PBEsol gives MnPtSn (space group F-43m, No. 216) (on the lattice of UPtSn) a calculated electronic band gap of 0.00 eV.

r2SCAN+rVV10 predicts that C10H24N2NiO6 (space group C2, No. 5) (at 4 GPa) (remark: doubtful: two programs disagree under rVV10) has a (V − V0)/V0 of -16.98 %.

PET-OMat-S+D3(BJ) (machine-learned potential) predicts that RbAlS2 (space group Immm, No. 71) has a frequency of the lowest Γ-point optical mode (negative values denote imaginary frequencies) of -40.12 cm^-1.

PBEsol gives Fe6Mn5Ni (space group Immm) (on the lattice of Fe6Pt5Ni) (remark: doubtful: the run may have ended in a false, metastable or unconverged electronic or spin state) a DOS within ~0.4 eV of EF of 1.692 states/eV per atom, a spin polarization near the Fermi level of -5.29 % and a maximum spin magnetic moment on a single atom of 3.124 μ_B.

r²SCAN gives CaAgO2 (space group P4/mmm, No. 123) a V/N of 13.0 A^3/atom.

HSE06 predicts that MgO (space group Pm-3m) (at 16 GPa) has a calculated electronic band gap of 5.18 eV. Experimentally, MgO (Fm-3m) at ambient pressure has a band gap of 7.77 eV (reflectance).

N12 gives Cd3Zn3S2Se4 (space group P3m1, No. 156) a V/N of 24.2 A^3/atom.

mBJ predicts that beryllium diphosphide (BeP2) (space group P2_1/c, No. 14) (at 5 GPa) has a reciprocal of the direction-averaged inverse hole effective mass of 0.488 m0.

r²SCAN predicts that pyrochlore yttrium ruthenate (-1.5% uniaxial strain along [001], other dimensions held) has a net magnetic moment μ of 0.36 μ_B/atom.

LDA predicts that CoAl2Ge2 (space group C2/m) (on the lattice of CoAl2Si2) has a DOS within ~0.2 eV of EF of 0.266 states/eV per atom.

r²SCAN predicts that copper zinc tin sulphide (Cu2ZnSnS4) (space group Pmc2_1, No. 26) has a V/N of 19.9 A^3/atom. In the lab, Cu2ZnSnS4 (I-4) shows a volume of 20.02 Å³/atom (293 K, diffraction).

HSE06 predicts that Ca3SiO (space group Imma, No. 74) has a calculated smallest direct gap of 0.629 eV. Measurements on Ca3SiO (Imma) find a band gap of 0.87 eV (powder, diffuse reflectance).

PBEsol gives Ta2FeCu (space group P4/mmm, No. 123) (on the lattice of Hf2FeCu) a K0 of 141 GPa.

r²SCAN gives In4GaP4Bi (space group R3m, No. 160) a DOS within ~0.2 eV of EF of 0.096 states/eV per atom.

evGW0@r2SCAN gives C8H6CrSe4 (space group P-1, No. 2) a calculated smallest direct gap of 3.035 eV.

HSE06 gives CaMg2CrSe4 (space group Fmmm, No. 69) (remark: not the ground state) a V/N of 21.7 A^3/atom.